First-principles data

| formula | symmetry | system | theory | volume [Å³/atom] | lab value |
|---|---|---|---|---|---|
| rhombohedral scandium indium nitride ScInN2 | R-3m | -0.75% uniaxial strain along [0001] | GGA-PBEsol | 12 | - |
| marcasite-type RuSb2 | Pnnm | +1.2% biaxial strain in the (001) plane | SCAN | 22 | unstrained RuSb2 (Pnnm): volume 21.05 Å³/atom (diffraction) |